DFT results

We ran DFT-PBEsol on Ba3LaPb2 (Immm) (remark: doubtful) and found that its V/N is 41.3 Å3/atom. When In$_2$BN$_3$ (P6$_3$mc, hexagonal) is calculated with SevenNet-l3i5 (machine-learned potential), the V/N is 12.7 Å3/atom. In the lab, AsI3 (R-3) at ambient pressure shows a volume of 40.19 Å³/atom (diffraction). When AsI$_3$ (R$\bar{3}$, rhombohedral) (at 1 GPa) is calculated with rev-vdW-DF2, the V/N is 34.8 Å3/atom. We ran DFT-PBEsol on BiRuO3 (R3c) (remark: doubtful: it includes the strain energy of another functional's geometry) and found that its formation energy is -1.06 eV per atom. Measurements on PdFe (CuAu (L1_0) type, ordered, P4/mmm) find an ordered moment of 2.9 μB (for Fe, extrapolated to 0 K, neutron diffraction and magnetization). When PdFe (R$\bar{3}$m, rhombohedral) is calculated with DFT-PBE, the density of electronic states g(E) within roughly 0.2 eV on either side of the Fermi level is 0.916 states/eV per atom, the average band velocity magnitude at E$_F$ is 3.718 10⁵ m/s, the spin polarisation in the vicinity of the Fermi level is -69.34 %, the largest local magnetic moment (spin contribution) is 2.929 μB, the orientationally averaged unscreened plasma frequency is 6.284 eV and the basal-plane Drude plasma energy ħω_p is 6.645 eV. When Ca3NP (Pm-3m) is calculated with DFT-PBEsol, the shear modulus (VRH average) is 56.79 GPa, the Hill-averaged Young's modulus is 133.3 GPa, the elastic stiffness coefficient c$_{11}$ is 161.1 GPa, the elastic stiffness coefficient c$_{12}$ is 21.42 GPa and the elastic stiffness coefficient c$_{44}$ is 49.44 GPa. We ran PET-OMat-S (machine-learned potential) on Ni$_5$Pd$_3$Si$_8$ (Cm, monoclinic) (+1.5% uniaxial strain along [001]) and found that its strain energy per atom is 1.209 meV atom⁻¹ and its σ (uniaxial, tension positive) is 1.971 GPa. When ordered Sn$_{0.25}$Ge$_{0.75}$ (P$\bar{4}$m2, tetragonal) (-1% uniaxial strain along [110]) is calculated with DFT (LDA), the V/N is 24.9 Å3/atom. As measured, Ni3TeO6 (R3) has a volume of 10.37 Å³/atom (292 K, diffraction). When Ni$_3$TeO$_6$ (R3, rhombohedral) is calculated with PET-OMat-S (machine-learned potential), the V/N is 10.7 Å3/atom. Experimentally, Ge (Fd-3m) has a Poisson's ratio of 0.278 (cubic), a Knoop hardness of 800 kgf/mm² (diamond, 298 K), a longitudinal speed of sound of 5400 m/s (low frequency), a transverse speed of sound of 3.207 km/s (cubic, 0 K) and a Debye temperature of 374 K (diamond, 300 K). We ran DFT (LDA) on diamond-cubic Ge (Fd$\bar{3}$m, cubic) and found that its VRH Poisson's ratio is 0.198, its empirical Vickers hardness estimate is 8.297 GPa, its longitudinal sound velocity v$_l$ (polycrystalline) is 5.142 km/s, its transverse elastic wave velocity in the polycrystal is 3.155 km/s and its Debye temperature from elastic constants is 370.9 K. We ran DFT-PBEsol on ordered PbSn$_{0.5}$Ge$_{0.5}$ (P$\bar{4}$m2, tetragonal) and found that its formation energy is 0.25 eV per atom. We ran PET-MAD-S 1.6 (machine-learned potential) on Ba2AuGaH8 (P4mm) (remark: doubtful: it includes the strain energy of another functional's geometry) and found that its formation energy is -0.17 eV per atom. When Pb$_4$AsTe$_2$Br (P$\bar{1}$, triclinic) (P-1 order) is calculated with DFT (LDA) (remark: doubtful: it includes the strain energy of another functional's geometry), the formation energy is -0.36 eV per atom. We ran DFT-PBEsol on Sn$_4$Cu (Ccce, orthorhombic) (-3% uniaxial strain along [010]) (remark: doubtful) and found that its density of electronic states g(E) within roughly 0.2 eV on either side of the Fermi level is 0.466 states/eV per atom. We ran MACE-MPA-0 (machine-learned potential) on pentlandite Co$_9$S$_8$ (+1.5% biaxial strain in the (110) plane) and found that its strain energy per atom is 4.293 meV atom⁻¹ and its average in-plane stress (tensile positive) is 3.249 GPa. When L12 AgPt$_3$ (+1.5% biaxial strain in the (110) plane) is calculated with DFT-PBEsol (remark: doubtful), the average band velocity magnitude at E$_F$ is 3.941 10⁵ m/s. When InAuSSe (R3m, rhombohedral) (at 6 GPa) is calculated with DFT-PBE, the density of electronic states g(E) within roughly 0.2 eV on either side of the Fermi level is 0.438 states/eV per atom and the average band velocity magnitude at E$_F$ is 5.680 10⁵ m/s. When Zn$_2$CaP$_2$ (P$\bar{3}$m1, trigonal) is calculated with DFT-PBEsol, the lowest zone-center optical phonon frequency (negative if imaginary) is 90.89 cm-1. We ran DFT-PBE on Fe2RuPd2Ni3 (Pmm2) (+1.5% biaxial strain in the (010) plane, other dimensions held) and found that its density of electronic states g(E) within roughly 0.2 eV on either side of the Fermi level is 1.046 states/eV per atom, its spin polarisation in the vicinity of the Fermi level is -17.82 %, its largest local magnetic moment (spin contribution) is 3.094 μB, its strain energy per atom is 6.400 meV atom⁻¹ and its average in-plane stress (tensile positive) is 5.603 GPa. We ran WC on Ru$_2$AlKO$_6$ (Imm2, orthorhombic) (+1% biaxial strain in the (001) plane, other dimensions held) and found that its calculated VBM–CBM gap is 0.00 eV. When Sn$_2$CuCoTa$_2$ (P3m1, trigonal) is calculated with PET-OMat-S (machine-learned potential), the compression modulus is 131 GPa. When Cd2SeTe (P-4m2) is calculated with BLYP, the formation energy is -0.61 eV per atom. When ordered In$_{0.25}$Ga$_{0.75}$N (Pm, monoclinic) is calculated with RPBE, the V/N is 13.2 Å3/atom. We ran PET-MAD-S 1.6 (machine-learned potential) on Cd6SeTe5 (Cmmm) and found that its V/N is 27.4 Å3/atom.